Computed values

Q: What does GGA-PBEsol give for tetragonal AgCd (P4/nmm, no. 129)?
A: The ΔHf is 0.0 eV atom⁻¹.
When AgCd (Pm-3m) is measured, the formation enthalpy is -18 kJ/mol.

Q: What does RPA@r2SCAN give for SrTaN2 (R-3m)?
A: The ΔHf is -1.1 eV atom⁻¹.